Compound & Space group & Case & Method & Computed smallest direct gap [eV] & experimental value \\
\hline
tetragonal Al1 As1 O4 & #82 & on the lattice of AlPO4 & PBE0@PBE & 7.138 & - \\
Pb4SeTe3 & R-3m & -3% uniaxial strain along [11-20] & GGA-PBEsol & 0.612 & - \\
polar orthorhombic HfO2 & #29 & -2.4% biaxial strain in the (001) plane & HSE06@PBE & 6.330 & unstrained HfO2 (monoclinic, P21/c): smallest direct gap 5.61 eV (powder, 300 K, diffuse reflectance) \\
Ba2ZnSeO6 & Fm-3m & on the lattice of Ba2ZnTeO6 & HSE06 & 0.411 & - \\
inverse spinel Zn2SnO4 & Imma & - & rVV10 & 0.863 & - \\
hexagonal As3 Ga1 In2 & #186 & - & PBE0 & 0.362 & - \\
monoclinic Ga3 O6 Sc1 & #8 & -2.4% biaxial strain in the (001) plane & GGA-PBEsol & 2.997 & - \\
α-Na2MoO4 & - & +2% biaxial strain in the (001) plane & HSE06@PBE & 6.317 & unstrained Na2MoO4 (Fd-3m): optical gap 4.57 eV (absorption edge from [F(R)hv]^2 plot, UV-Vis diffuse reflectance) \\
orthorhombic Al2 As1 Ga2 P3 & #38 & +2.4% uniaxial strain along [010], other dimensions held & HSE06@PBE & 2.087 & - \\
rhombohedral Ge2 O6 Sn1 Ti1 & #160 & - & GGA-PBEsol & 1.962 & - \\
orthorhombic Al4 As2 P1 Sb1 & #25 & -1% uniaxial strain along [001] & GLLB-SC & 1.799 & - \\
monoclinic Ge1 N8 Si4 Sn1 & #6 & +2.4% biaxial strain in the (001) plane & GGA-PBE & 2.573 & - \\